Computed values

| crystal | symmetry | case | observed | theory | remark | theoretical minimum direct energy gap [eV] |
|---|---|---|---|---|---|---|
| cubic caesium chloride | Pm$\bar{3}$m | (110) biaxial strain, ε$_∥$ = -4.5%, ε$_⊥$ = 0 | unstrained CsCl (Pm-3m): band gap 8.3 eV | GW (G0W0 from LDA) | - | 7.381 |
| S | P3221 | - | - | LDA | doubtful: it relaxed to a cell whose proportions differ from the given one's by over 8% | 1.676 |
| tetragonal CaSrTi$_2$O$_6$ | P4/mmm | - | - | PBE0 | - | 4.244 |
| tetragonal yttrium orthoniobate | P$\bar{4}$m2 | pressurized to 15 GPa | YNbO4 (C2/c) at ambient pressure: band gap 4.1 eV | LDA | - | 1.959 |
| ScTlTe2 | I4/mcm | - | - | r²SCAN | - | 1.514 |
| trigonal CaInAs | P3m1 | - | - | HSE06@PBE | - | 0.698 |
| rhombohedral GaAlO$_3$ | R3c | biaxially strained by +0.5% in the (0001) plane | GaAlO3 (alloy, R-3c): band gap 6.45 eV (film, XPS energy-loss onset) | r²SCAN | - | 4.998 |
| rhombohedral BiAlO$_3$ | - | same cell size and shape as BiFeO$_3$ | - | GGA-PBE | - | 2.959 |
| monoclinic Ga$_3$AlPAs$_3$ | Cm | biaxially strained by +2.4% in the (010) plane | - | PBE0@PBE | - | 1.998 |
| Ge2SSe | Pmn21 | at 3 GPa | Ge2SSe (alloy, Pnma) at ambient pressure: smallest direct gap 1.38 eV (polarised absorption and photoreflectance) | PBE0@PBE | - | 2.215 |
| rhombohedral Sc$_3$GaN$_4$ | R$\bar{3}$m | +2.25% uniaxial strain parallel to [11$\bar{2}$0] | - | GGA-PBEsol | - | 1.049 |
| rhombohedral Bi$_3$AlO$_6$ | R3 | - | - | PBEsol0 | - | 4.058 |
| monoclinic Al$_3$V$_3$N$_8$ | Pm | - | - | GGA-PBEsol | - | 0.704 |
| monoclinic zirconium chloride | P2/c | pressurized to 6 GPa | - | PBE+D3(BJ) | - | 3.041 |
| gamma-gallium monoselenide | - | (0001) biaxial strain, ε$_∥$ = +2%, ε$_⊥$ = 0 | unstrained GaSe (R3m): band gap 2.0 eV | LDA | - | 0.383 |
| wurtzite SiGe | P6$_3$mc | pressurized to 2 GPa | - | GFN1-xTB (tight binding) | - | 1.126 |